DFT results

Ru1 Ta2 Zr1 (P4mm)
functional: DFT-PBEsol
bulk elastic modulus: 196 GPa

LaSc2NS2 (P-3m1)
functional: HISS
volume: 17.3 Å³/atom

ordered Hg0.25Zn0.75S0.75Se0.25 (R3m)
functional: mBJ
calculated lowest direct bandgap: 2.243 eV

Hf1 Pd2 Pt1 (P4/mmm)
functional: DFT-PBEsol
bulk elastic modulus: 222 GPa

Rh1 V1 (Cmmm), under uniaxial strain of +0.8% in the [001] direction
functional: DFT (LDA)
volume: 12.9 Å³/atom
observed: unstrained Rh1 V1 (P4/mmm): volume = 13.58 Å³/atom (diffraction)

C2 Mo1 Si2 Ta3 (P3m1)
functional: MACE-MPA-0 (machine-learned potential)
remark: without LO-TO splitting
highest optical phonon frequency at Γ: 504 cm⁻¹

Al1 N1 Zr2 (R-3m), fixed Zr2InN cell
functional: OFR2
D(E) averaged from about 0.2 eV below to about 0.2 eV above EF: 0.405 states/eV per atom
⟨vF⟩: 4.250 10⁵ m/s

Ti3Zn2Cd (Cmmm), on the lattice of Ti3Zn2Ga
functional: DFT-HSE06
net magnetization: 0.46 μ_B/atom

K3Hf2ZrTe6 (Cm)
functional: DFT-PBEsol
remark: doubtful: it relaxed to a cell whose proportions differ from the given one's by over 8%
bulk elastic modulus: 38 GPa

Br1 Cl2 Cu2 Hg1 I1 (P1), -0.8% (001) biaxial strain
functional: DFT-PBEsol
frequency of the lowest Γ-point optical mode (negative values denote imaginary frequencies): 28.98 cm⁻¹

Ca1 Mg1 N4 Si2 (I-4)
functional: DFT-PBEsol
remark: without LO-TO splitting
highest optical phonon frequency at Γ: 881 cm⁻¹

In2GeS (I-42d)
functional: DFT-r2SCAN
volume: 27.8 Å³/atom

As1 Ga7 P6 (R3m)
functional: PET-MAD-S 1.6 (machine-learned potential)
bulk elastic modulus: 76 GPa

ordered Ga0.5Al0.5P (R-3m), +3% (0001) biaxial strain
functional: GFN1-xTB (tight binding)
strain energy per atom: 10.99 meV per atom
half-trace of the in-plane stress tensor (compression negative): 2.272 GPa

Ba1 In2 P2 (P63/mmc)
functional: DFT-HSE06
remark: doubtful: it includes the strain energy of another functional's geometry
enthalpy of formation: -0.70 eV/atom

Al1 Ga1 Se4 Sr1 (Ama2)
functional: DD-RSH-CAM
calculated lowest direct bandgap: 4.200 eV